Q: What does r2SCAN+rVV10 give for CsSbP<sub>2</sub>S<sub>6</sub>(2-1-12) surface (P3, trigonal)?
A: The surface energy per unit area is 0.2 J m-2.

Q: What does Boltzmann equation in r2SCAN give for schafarzikite-type MgSb<sub>2</sub>O<sub>4</sub> (temperature: 300)?
A: The Tr(κ<sub>L</sub>)/3 at 300 K from DFT (r2SCAN) and the Boltzmann transport equation is 4.51 W/mK, the worst-direction phonon thermal conductivity k<sub>ph</sub> at 300 K (Boltzmann transport, r2SCAN) is 3.54 W/mK, the lattice thermal conductivity anisotropy ratio κ<sub>max</sub>/κ<sub>min</sub> at 300 K (BTE, r2SCAN) is 1.82, the mean relative phonon linewidth at 300 K (BTE, r2SCAN) is 1.71 % and the wave-like tunneling fraction of the lattice thermal conductivity at 300 K from the Boltzmann transport equation with r2SCAN is 6.65 %.

Q: What does HSE06 give for calcite-type GaBO3 (R-3c) (temperature: 300)?
A: The HSE06 κ<sub>ph</sub>(300 K) along the crystallographic c axis from the Peierls–Boltzmann equation is 15.81 W/mK.

Task: estimate the r²SCAN result for AgAlSe<sub>2</sub> (P2<sub>1</sub>2<sub>1</sub>2<sub>1</sub>, orthorhombic).
Answer: bulk modulus B 54 GPa

Q: What does HSE06 give for Cs<sub>2</sub>Nb(O<sub>2</sub>)F<sub>5</sub> (Fmm2, orthorhombic)?
A: The calculated energy band gap is 4.5 eV.

Task: estimate the r²SCAN result for La2GaGe2 (C2/m).
Answer: ρ<sub>calc</sub> 6.47 g/cm³, energy relative to the most stable decomposition products 17 meV/atom, E<sub>coh</sub> 4.57 eV atom⁻¹ and DOS(E<sub>F</sub>) 0.25 per eV per atom

Task: estimate the r²SCAN result for Li<sub>3</sub>Ag<sub>5</sub>Si<sub>4</sub>P<sub>8</sub> (P1, triclinic).
Answer: ρ<sub>calc</sub> 4.21 g/cm³, energy relative to the most stable decomposition products 7 meV/atom and E<sub>coh</sub> 3.54 eV atom⁻¹

Q: What does HSE06+D3 give for AgSn<sub>2</sub>P<sub>3</sub> (Cmc2<sub>1</sub>, orthorhombic)?
A: The calculated E<sub>g</sub>^dir is 0.97 eV, the ρ<sub>calc</sub> is 5.13 g/cm³ and the energy relative to the most stable decomposition products is 98 meV/atom.

When CaMnO3 (Pnma) is measured, the linear thermal expansion coefficient is 15.6 10⁻⁶/K (300 to 773 K, optical shadow method).
Task: estimate the r2SCAN+U, quasi-harmonic to first order result for orthorhombic perovskite CaMnO<sub>3</sub>.
Answer: α<sub>V</sub>/3 (300 K, r2SCAN+U) 8.4 ppm/°C, average linear CTE (300–1000 K, r2SCAN+U) 10.2 ppm/°C, mean Grüneisen coefficient at 300 K using Hubbard-corrected r2SCAN 1.55 and product of volumetric thermal expansion coefficient and isothermal bulk modulus at 300 K (r2SCAN+U) 4.73 MPa/K

Task: estimate the HSE06 result for BiRh<sub>2</sub>AsTe<sub>2</sub> (P2<sub>1</sub>, monoclinic).
Answer: calculated energy band gap 0.5 eV

Task: estimate the r2SCAN+rVV10 result for NaCaSnCl5 (Cm).
Answer: net magnetization 0.0 μ_B/atom

Q: What does Boltzmann equation in PET-OMat, on a structure that the potential relaxed and DFT didn't give for Mg<sub>3</sub>Ni<sub>4</sub>O<sub>8</sub> (P23, cubic) (temperature: 300)?
A: The fractional contribution of the wave-like channel to κ<sub>ph</sub> at T = 300 K from the BTE using a machine-learning potential (MLP) is 9.11 %, the fraction of the scattering of heat-carrying phonons arising from four-phonon (4ph) processes at 300 K in a Boltzmann transport calculation with a machine learning interatomic potential (MLIP) is 2.5 %, the phonon mean free path at which the normalized cumulative κ<sub>L</sub> reaches 0.5 (BTE with an MLFF, T = 300 K) is 98.4 nm, the κ<sub>L</sub> along a at 300 K (MLIP, BTE) is 11.15 W/mK, the bb component of the lattice thermal conductivity tensor at 300 K (BTE with MLIP force constants) is 11.15 W/mK and the κ<sub>L</sub> along c at 300 K (MLIP-BTE) is 11.15 W/mK.

Task: estimate the HSE06 result for Tl<sub>2</sub>ZnSiSe<sub>4</sub> (I-42m, tetragonal).
Answer: calculated E<sub>g</sub>^dir 1.16 eV, calculated E<sub>g</sub>^SOC 0.88 eV, ρ<sub>calc</sub> 6.38 g/cm³ and energy relative to the most stable decomposition products 29 meV/atom

Task: estimate the r²SCAN result for Ti<sub>6</sub>Si<sub>2</sub>C (P-62m, hexagonal).
Answer: bulk modulus B 169 GPa

In the lab, PbS (Fm-3m) shows a density of 7500 kg/m³ (cubic, 299 K) and a cohesive energy of 135.9 kcal/mol (NaCl type).
Task: estimate the r2SCAN+rVV10 result for galena (PbS).
Answer: ρ<sub>calc</sub> 7.58 g/cm³ and E<sub>coh</sub> 3.76 eV atom⁻¹

Q: What does HSE06 give for Ca<sub>3</sub>N<sub>2</sub> (C2/m, monoclinic) (temperature: 300)?
A: The HSE06 κ<sub>ph</sub>(300 K) along the crystallographic c axis from the Peierls–Boltzmann equation is 2.29 W/mK.

Task: estimate the r2SCAN+rVV10 result for Ca<sub>2</sub>BiMnSe<sub>4</sub>(101) surface (P4/mmm, tetragonal).
Answer: surface energy per unit area 0.6 J m-2

Q: What does r2SCAN+rVV10 give for PbTe<sub>2</sub>(100) surface (Pa-3, cubic)?
A: The ionization potential is 4.4 eV.

Task: estimate the r²SCAN result for Cs<sub>2</sub>Zn<sub>3</sub>Sn<sub>2</sub>(110) surface (I2<sub>1</sub>3, cubic) (remark: may be polar).
Answer: surface energy per unit area 0.3 J m-2

Q: What does PBEsol give for Sr<sub>2</sub>AlRhO<sub>6</sub>(100) surface (Fm-3m, cubic)?
A: The surface energy per unit area is 1.3 J m-2.

Task: estimate the HSE06 result for NaLa<sub>2</sub>Ga<sub>3</sub>GeAs<sub>4</sub>O<sub>2</sub> (P3m1, trigonal).
Answer: formation energy from the elements -1.3 eV atom⁻¹

Task: estimate the r2SCAN+rVV10 result for InTe<sub>3</sub>(210) surface (Im-3m, cubic).
Answer: work function Φ 4.5 eV

Q: What does r²SCAN give for LiCa<sub>4</sub>Ni<sub>3</sub>H<sub>12</sub> (Im-3m, cubic)?
A: The net magnetization is 0.0 μ_B/atom.

Experimentally, V2O5 (Pmmn) has a smallest direct gap of 2.3 eV (powder, diffuse reflectance).
Q: What does r²SCAN give for orthorhombic V<sub>2</sub>O<sub>5</sub> (Pmmn, orthorhombic)?
A: The calculated E<sub>g</sub>^dir is 2.47 eV.

Q: What does r2SCAN, for the best-conducting or the mean polarisation give for Ca<sub>3</sub>Sc<sub>2</sub>S<sub>5</sub> (P6<sub>3</sub>/mmc, hexagonal) (remark: above a zero of ε1 at 0.35 eV that is too damped to count)?
A: The first plasmon energy E<sub>p</sub> (best-conducting or mean polarisation) is 11.45 eV.

Task: estimate the r²SCAN result for PtCu<sub>3</sub>Be<sub>4</sub>(103) surface (I4/mmm, tetragonal).
Answer: work function Φ 4.5 eV

Task: estimate the r2SCAN+rVV10 result for LaO(O2) (Pmmn) (remark: the magnetic order is undecided).
Answer: net magnetization 0.2 μ_B/atom

Q: What does r²SCAN give for CsAlSi<sub>16</sub>(111) surface (Fd-3m, cubic)?
A: The surface energy per unit area is 1.1 J m-2.

Task: estimate the r²SCAN result for Ba<sub>3</sub>Al<sub>2</sub>Ge<sub>4</sub> (P31m, trigonal).
Answer: formation energy from the elements -0.6 eV atom⁻¹

Q: What does r²SCAN give for Cu5MgGe2O8 (C2/m) (remark: the magnetic order is undecided)?
A: The net magnetization is 0.1 μ_B/atom.

Q: What does r²SCAN give for Pb<sub>2</sub>SnO<sub>6</sub> (C2/m, monoclinic)?
A: The net magnetization is 0.0 μ_B/atom.

Task: estimate the TASK result for CdGeP<sub>2</sub> (Pna2<sub>1</sub>, orthorhombic).
Answer: calculated difference between the minimum direct gap and the fundamental gap with the TASK functional 0.10 eV